DFT results

Formula & Symmetry & System & Functional & Remark & Result & measured \\
\hline
Ba2N2O12Si6Sr & No. 143 & pressure: 3 GPa & HSE06@PBE & - & calculated smallest direct gap 6.744 eV & - \\
InP (indium(III) phosphide) & - & -1% strain applied along the [110] axis & Vashishta (force field) & - & energy relative to the unstrained cell 0.666 meV/atom; uniaxial stress, positive in tension -0.846 GPa & - \\
Al3As2InP2 & No. 25 & -1.6% strain applied along the [100] axis & HSE06@PBE & - & calculated band gap 1.64 eV & - \\
PbNdV2O5 & P4/mmm & - & DFT (PBEsol) & - & volume 11.9 Å³/atom & - \\
NbS7SeW3 & No. 156 & - & DFT-LDA & doubtful: it includes the strain energy of another functional's geometry & formation energy -1.02 eV/atom & - \\
AlNaO6Zr2 & No. 123 & - & MACE-MPA-0 (machine-learned potential) & without LO-TO splitting & highest zone-center phonon 774 cm-1 & - \\
CaTiO3 (calcium titanium oxide) & No. 160 & - & DFT (PBEsol) & - & energy relative to the P4mm structure 6.13 meV/atom & - \\
As2Ba & No. 191 & - & r2SCAN meta-GGA & - & volume 28.7 Å³/atom & As2Ba (Pc): volume = 28.99 Å³/atom (diffraction) \\
NdLaCo10 & Pmmm & -1% biaxial strain in the (100) plane & DFT (PBE) & - & magnetic moment 1.39 μB/atom & - \\
La2S6W & No. 148 & - & DFT (PBE) & - & lattice constant a 6.856 Å; lattice constant c 14.86 Å; density 5.385 g/cm³; mean distance to the nearest neighbour 2.493 Å; shortest distance from La to its first shell of neighbours 2.854 Å; longest distance from La to its first shell of neighbours 3.276 Å & - \\
HfNb2O8Zr & No. 6 & +0.75% strain applied along the [001] axis & MACE-MPA-0 (machine-learned potential) & - & energy relative to the unstrained cell 0.199 meV/atom; uniaxial stress, positive in tension 0.753 GPa & - \\
PtSi (platinum silicide) & No. 221 & - & revTPSS & - & density of states within about 0.2 eV of the Fermi level 0.309 states/eV per atom; mean Fermi velocity 10.16 10⁵ m/s; energy relative to the Pnma structure 381.6 meV/atom & - \\
CdHgZnTe3 & P3m1 & - & DFT (PBE) & - & lowest optical phonon at the zone centre (negative if imaginary) 23.41 cm⁻¹ & - \\
WS3 (tungsten trisulphide) & No. 221 & biaxial ε_∥ = +1.5%, (001) plane & r2SCAN meta-GGA & - & density 4.470 g/cm³; mean distance to the nearest neighbour 2.343 Å; shortest distance from S to its first shell of neighbours 2.319 Å; longest distance from S to its first shell of neighbours 2.368 Å; strain normal to the (001) plane -0.615 % & - \\
Cd2SeTe & P3m1 & -1.6% biaxial strain in the (0001) plane & PBE+D3 & - & lowest optical phonon at the zone centre (negative if imaginary) 16.87 cm⁻¹ & - \\
24R-silicon carbide & No. 160 & pressure: 4 GPa & DFT (PBE) & - & change in volume -1.799 % & - \\